SrAgSi3 (I4mm)
functional: PET-OMAD-S (machine-learned potential)
shear modulus (Hill average): 34.44 GPa
Young's modulus (Hill average): 90.01 GPa
elastic constant C11: 114.4 GPa
elastic constant C12: 61.07 GPa
elastic constant C13: 54.85 GPa
elastic constant C33: 128.5 GPa

NbCuZn (P-6m2)
functional: DFT (r2SCAN)
phonon-limited resistivity at 300 K: 41.8 μΩ cm

Bi3In4Sb (P-43m, #215)
functional: DFT (r2SCAN)
lattice constant a: 6.706 Å
density: 6.652 g/cm³
mean distance to the nearest neighbour: 2.884 Å

hexagonal Sb2Te, +3% isotropic strain within the (0001) plane
functional: BEEF-vdW
lowest optical phonon at the zone centre (negative if imaginary): 20.51 cm⁻¹

AgAlSe2 (silver aluminum selenide) (P-4m2, #115), +1.5% (001) biaxial strain, out-of-plane dimension fixed
functional: hybrid DFT (HSE06)
calculated smallest direct gap: 1.730 eV
expt.: unstrained AgAlSe2 (I-42d): band gap 2.55 eV

S3Se5W4 (P3m1, #156), -1.2% isotropic strain within the (0001) plane
functional: M08-SO
calculated band gap: 2.97 eV

L12 TiZn3 (Pm-3m)
functional: PET-OMAD-S (machine-learned potential)
bulk modulus: 92 GPa

Al2TiZr (P4/mmm, #123)
functional: DFT (PBEsol)
volume: 17.3 Å³ per atom

H6IrK2Na (Fm-3m, #225), +0.8% isotropic strain within the (110) plane
functional: DFT (LDA)
calculated band gap: 2.38 eV

Cs3O2S2Ta (Imm2, #44), P = 1.5 GPa
functional: DFT (r2SCAN)
longest distance from O to its first shell of neighbours: 1.804 Å
change in volume: -11.68 %

AlCd2In3O8 (R-3m, #166)
functional: DFT (r2SCAN)
remark: doubtful
hole mass (harmonic mean over directions): 1.484 m_e

AgCs3K2Sb2 (R-3m, #166), -3% isotropic strain within the (0001) plane
functional: DFT (PBEsol)
lowest optical phonon at the zone centre (negative if imaginary): 40.32 cm⁻¹

Al2HfTi (P4/mmm, #123), under +4.5% shear between [001] and [110]
functional: DFT (r2SCAN)
lowest optical phonon at the zone centre (negative if imaginary): 208.9 cm⁻¹

Nb2PdSe6 (C2/m, #12)
functional: optB88-vdW
formation energy: -0.69 eV per atom

Cd4STe3 (Pmm2)
functional: PET-MAD-S 1.6 (machine-learned potential)
volume: 32.5 Å³ per atom

Ag5InO4 (P2/m, #10)
functional: DFT (r2SCAN)
mean distance from the Ag site to its first shell of neighbours: 2.625 Å

GeS4Zn2 (I-42m, #121)
functional: DFT (r2SCAN)
formation energy: -0.75 eV per atom

rhombohedral AlBiO3
functional: DFT (PBEsol)
formation energy: -2.16 eV per atom

Co3RuZr2 (R-3m, #166)
functional: DFT (LDA)
remark: doubtful: it includes the strain energy of another functional's geometry
formation energy: -0.40 eV per atom

Cu4Te4Ti (I-42m, #121), uniaxial strain ∥ [110]: +0.75%
functional: DFT (r2SCAN)
energy relative to the unstrained cell: 0.325 meV/atom
uniaxial stress, positive in tension: 0.579 GPa

LuO3Y (P21/m, #11)
functional: MACE-MPA-0 (machine-learned potential)
remark: without LO-TO splitting
highest zone-center phonon: 604 cm⁻¹

WGe (P213), -4.5% uniaxial strain along [111], other dimensions held
functional: DFT (PBEsol)
density of states within about 0.2 eV of the Fermi level: 0.592 states/eV per atom
energy relative to the unstrained cell: 42.17 meV/atom
uniaxial stress, positive in tension: -20.70 GPa

Ag2BeBr2I2 (Fmm2, #42)
functional: DFT (r2SCAN)
density: 4.695 g/cm³
mean distance to the nearest neighbour: 2.419 Å
lattice constant a: 8.653 Å
lattice constant b: 9.258 Å
lattice constant c: 11.27 Å
mean distance from I to its nearest neighbour: 2.447 Å

As2B3Sb (Imm2, #44)
functional: DFT (PBEsol)
longest distance from B to its first shell of neighbours: 2.260 Å

As4In5Sb (I-4m2, #119)
functional: DFT (r2SCAN)
lattice constant a: 4.390 Å
lattice constant c: 30.91 Å
density: 5.549 g/cm³
mean distance to the nearest neighbour: 2.672 Å
shortest distance from Sb to its first shell of neighbours: 2.791 Å
longest distance from Sb to its first shell of neighbours: 2.791 Å

In2Pd (I4/mcm, #140), -0.8% isotropic strain within the (100) plane
functional: DFT (PBEsol)
density of states within about 0.2 eV of the Fermi level: 0.374 states/eV per atom
energy relative to the unstrained cell: 1.102 meV/atom
mean in-plane stress, positive in tension: -0.984 GPa

Au3Cu (Cmmm, #65)
functional: DFT (LDA)
density of states within about 0.2 eV of the Fermi level: 0.276 states/eV per atom
mean Fermi velocity: 12.40 10⁵ m/s

AsBa2O6Sb (Fm-3m, #225)
functional: MACE-MPA-0+D3(BJ) (machine-learned potential)
volume: 14.5 Å³ per atom

CsKS (P42/mmc, #131)
functional: DFT (PBEsol)
hole mass (harmonic mean over directions): 1.774 m_e
shear modulus (Hill average): 5.61 GPa
Young's modulus (Hill average): 15.21 GPa
elastic constant C11: 26.63 GPa
elastic constant C12: 15.24 GPa

ZnN2F2 (C2/m), at 1 GPa
functional: HSE06+D3(BJ)
remark: doubtful
calculated band gap: 7.40 eV

Fe5Nb (F-43m, #216), P = 6 GPa
functional: PET-OMat-S (machine-learned potential)
remark: without LO-TO splitting
highest zone-center phonon: 418 cm⁻¹

Al8Si (I4/mmm, #139)
functional: DFT (PBEsol)
lowest optical phonon at the zone centre (negative if imaginary): 123.9 cm⁻¹